{"formula": "Pb2CdSnTe4", "sg": "Cccm", "case": "+1.6% uniaxial deformation along [100]", "xc": "DFT-r2SCAN", "density of states within about 0.4 eV of the Fermi level [states/eV per atom]": 0.077, "energy relative to the unstrained cell [meV/atom]": 1.262, "uniaxial stress, positive in tension [GPa]": 0.812}
{"formula": "C4H12Br4FeP", "sg": "F-43m", "case": "+2% biaxial strain in the (001) plane", "xc": "SevenNet-l3i5+D3(BJ) (machine-learned potential)", "remark": "without LO-TO splitting", "highest zone-center phonon [cm-1]": 3046}
{"formula": "Hf2TiTe6", "sg": "C2/m", "xc": "r2SCAN+D3(BJ)", "volume [Å³/atom]": 30}
{"formula": "Ti5VAlC3", "sg": "R3m", "case": "-1% uniaxial deformation along [0001]", "xc": "DFT-r2SCAN", "magnetic moment [μB/atom]": 0.1}
{"formula": "Sc3GeN", "sg": "Pm-3m", "case": "under 12 GPa", "xc": "DFT-r2SCAN", "density of states within about 0.2 eV of the Fermi level [states/eV per atom]": 0.499}
{"formula": "KMgF3", "sg": "Pm-3m", "case": "using the KCdF3 cell parameters", "xc": "DFT-PBEsol", "mean distance to the nearest neighbour [Å]": 2.371, "mean distance from the Mg site to its 6 nearest neighbours [Å]": 2.190}
{"formula": "Lu6Zn4CdSi", "sg": "Cmmm", "xc": "DFT-r2SCAN", "volume [Å³/atom]": 21}
{"formula": "CS2", "sg": "Cmce", "xc": "r2SCAN+D3(BJ)", "remark": "doubtful", "hole mass (harmonic mean over directions) [m_e]": 1.219}
{"formula": "Na2AlGaS4", "sg": "C2", "xc": "DFT-PBEsol", "elastic Debye temperature [K]": 318.0}
{"formula": "C12H11Cl3CoN6", "sg": "P-1", "case": "at 2 GPa", "measured": "C12H11Cl3CoN6 (P-1) at ambient pressure: volume 11.87 Å³/atom (100 K, diffraction)", "xc": "r2SCAN+D3(BJ)", "volume [Å³/atom]": 10}
{"formula": "LaCuSb", "sg": "P63/mmc", "case": "using the LaAuSb cell parameters", "xc": "r2SCAN+SOC", "density of states within about 0.4 eV of the Fermi level [states/eV per atom]": 0.139}
{"formula": "Y2Cu2S5", "sg": "P42/m", "xc": "DFT-PBEsol", "lowest optical phonon at the zone centre (negative if imaginary) [cm⁻¹]": 37.27}
{"formula": "Hf4ZrTiS2Se10", "sg": "P1", "case": "+2% biaxial strain in the (001) plane", "xc": "rev-vdW-DF2", "computed smallest direct gap [eV]": 0.231}
{"formula": "PuNi5", "sg": "P6/mmm", "xc": "DFT-r2SCAN", "remark": "doubtful: the run may have ended in a false, metastable or unconverged electronic or spin state", "density of states within about 0.2 eV of the Fermi level [states/eV per atom]": 1.147, "spin polarisation near the Fermi level [%]": 7.61, "largest spin moment on one atom [μB]": 4.482}
{"formula": "PtZn2Ge", "sg": "P63/mmc", "case": "+3% biaxial strain in the (0001) plane, other dimensions held", "xc": "DFT-PBEsol", "density of states within about 0.2 eV of the Fermi level [states/eV per atom]": 0.181, "energy relative to the unstrained cell [meV/atom]": 28.26, "mean in-plane stress, positive in tension [GPa]": 8.926}
{"formula": "K2RuCl6", "sg": "P-3m1", "xc": "DFT-r2SCAN", "reflectance at 589 nm [%]": 12.93, "refractive index at 589 nm": 1.901, "extinction coefficient at 589 nm": 0.564, "refractive index at 193 nm": 0.949, "extinction coefficient at 193 nm": 0.640}
{"formula": "SrCaCu2As2", "sg": "P-3m1", "case": "+0.75% uniaxial deformation along [0001]", "xc": "PET-OMAD-S (machine-learned potential)", "energy relative to the unstrained cell [meV/atom]": 0.259, "uniaxial stress, positive in tension [GPa]": 0.515}
{"formula": "YAuSn2S4", "sg": "P2/m", "xc": "LAK", "remark": "doubtful: it includes the strain energy of another functional's geometry", "formation energy [eV/atom]": -0.8}
{"formula": "Zr3RuSi3", "sg": "C2/m", "xc": "PET-OMat-S (machine-learned potential)", "volume [Å³/atom]": 17}
{"formula": "MnAl2Ge", "sg": "Cmcm", "case": "-3% (010) biaxial strain", "xc": "PET-OMat-S (machine-learned potential)", "volume [Å³/atom]": 14}
{"formula": "PbSi5CGe5", "sg": "P3m1", "xc": "DFT-PBEsol", "formation energy [eV/atom]": 0.3}
{"formula": "Sc9Al3SO2", "sg": "P-3m1", "xc": "DFT-HSE06", "formation energy [eV/atom]": -1.3}
{"formula": "Sc3IrRhPb", "sg": "I4/mmm", "case": "I4/mmm-type order, 100% pairs of dissimilar atoms", "xc": "DFT-PBEsol", "volume [Å³/atom]": 19}
{"formula": "SrRuO3", "sg": "Imma", "case": "-1% (010) biaxial strain", "measured": "unstrained SrRuO3 (Pnma): volume 12.08 Å³/atom (diffraction)", "xc": "PET-OMat-S (machine-learned potential)", "volume [Å³/atom]": 12}
{"formula": "Nb12MoW3", "sg": "I4/mmm", "case": "-1% biaxial strain in the (001) plane", "xc": "DFT-r2SCAN", "density of states within about 0.4 eV of the Fermi level [states/eV per atom]": 1.062, "energy relative to the unstrained cell [meV/atom]": 4.014, "mean in-plane stress, positive in tension [GPa]": -3.274}
{"formula": "AgGaSeSO8", "sg": "C2/m", "case": "C2/m-type order, 100% pairs of dissimilar atoms", "xc": "DFT-r2SCAN", "volume [Å³/atom]": 13}
{"formula": "HfFe4Al8", "sg": "I4/mmm", "case": "under 2.5 GPa", "xc": "PET-OMat-S (machine-learned potential)", "volume [Å³/atom]": 14}
{"formula": "Sc8VCu2", "sg": "C2/m", "xc": "DFT-PBEsol", "mean distance from the V site to its 8 nearest neighbours [Å]": 2.823}
{"formula": "NiAg8", "sg": "I4/mmm", "xc": "BEEF-vdW", "formation energy [eV/atom]": 0.1}
{"formula": "MnFe5Al4", "sg": "P4/mmm", "xc": "DFT-r2SCAN", "remark": "doubtful", "orbital moment of the most magnetic element [μB]": 0.008}
{"formula": "BNH2", "sg": "P43212", "case": "under 1.5 GPa", "measured": "BNH2 (P43212) at ambient pressure: highest zone-centre phonon 3442 cm⁻¹ (105 K, ATR infrared spectroscopy)", "xc": "rVV10", "remark": "without LO-TO splitting", "highest zone-center phonon [cm-1]": 3475}
{"formula": "Zn2SnGeN4", "sg": "Pmn21", "case": "+0.75% (010) biaxial strain", "xc": "DFT-r2SCAN", "electron effective mass [m_e]": 0.12}